With PBEsol, we obtain for tetragonal MnCo$_{2}$Al in P4$_{2}$/mmc, tetragonal an atomic volume of 11.2 A^3/atom.
Calculations on KNaNb2S6 in Pmm2 with PBEsol yield an atomic volume of 22.6 A^3/atom.
Calculations on tetragonal CrCo$_{8}$ in I4/mmm, tetragonal (+2.4% uniaxial strain along [100]) with MEAM (force field) yield an atomic volume of 11.2 A^3/atom.
With GAM, we obtain for orthorhombic CeCuHf$_{2}$N$_{4}$ in Cmcm, orthorhombic a calculated bandgap energy of 0.00 eV.
With vdW-DF-cx, we obtain for rhombohedral BaGa$_{2}$P$_{2}$O$_{7}$ in R32, rhombohedral (remark: doubtful: the cell's symmetry or starting geometry may have kept it from a lower structure) a conduction-band effective mass of 2.46 m_e.
With PBEsol, we obtain for monoclinic Pb$_{2}$CdS$_{2}$Se in C2/m, monoclinic an ω$_{max}$(Γ) of the simulation cell of 232.8 cm-1 and a ΔE vs. Imm2 order of -1.784 meV per atom.
Calculations on Ir3Co4Rh in P4mm with optB88-vdW yield an electronic DOS in a window of about ±0.2 eV centered on the Fermi energy of 1.394 states/eV per atom, a DOS spin polarization near E$_{F}$ of -19.01 % and a largest local magnetic moment (spin contribution) of 1.661 Bohr magnetons.
Calculations on monoclinic Rb$_{2}$SrCaAsP in Pm, monoclinic (-1.5% uniaxial strain along [100]) with SevenNet-0+D3(BJ) (machine-learned potential) yield a strain energy E$_{s}$ of 0.460 meV per atom and a longitudinal stress in uniaxial tension (+) or compression (−) of -0.244 GPa.
With mBJ, we obtain for BaCF in C2/m (+4.5% shear strain between [100] and [010]) a conduction-band effective mass of 1.13 m_e.
With r2SCAN, we obtain for tetragonal Ac$_{2}$HfN$_{2}$S$_{2}$ in I4/mmm, tetragonal (+3% uniaxial strain along [001]) an atomic volume of 20.6 A^3/atom.
Calculations on trigonal Ti$_{5}$TaSiC$_{3}$ in P3m1, trigonal with MN15-L yield a calculated bandgap energy of 0.00 eV.
With PBEsol+D3(BJ)+SOC, we obtain for tetragonal tungsten digermanide in I4/mmm, tetragonal (-1.2% biaxial strain in the (110) plane) an electronic DOS in a window of about ±0.2 eV centered on the Fermi energy of 0.257 states/eV per atom and a mean Fermi speed of 4.384 10⁵ m/s.
With r2SCAN+rVV10, we obtain for AuCuIn in P-6m2 (remark: doubtful: it includes the strain energy of another functional's geometry) a ΔE$_{f}$ of -0.02 eV/atom.
Calculations on TiNb2WCo2 in I4mm with HSE06 yield an electronic DOS in a window of about ±0.4 eV centered on the Fermi energy of 0.696 states/eV per atom.
With MEAM (force field), we obtain for orthorhombic CrCo$_{2}$ in Cmcm, orthorhombic (-1% biaxial strain in the (001) plane) a strain energy E$_{s}$ of 1.723 meV per atom and an average in-plane normal stress (+ tensile, − compressive) of -2.482 GPa.
With SevenNet-l3i5+D3(BJ) (machine-learned potential), we obtain for 2H delafossite InAgO$_{2}$ an atomic volume of 15.1 A^3/atom. Experiment gives InAgO2 (R-3m) a volume of 14.63 Å³/atom (diffraction).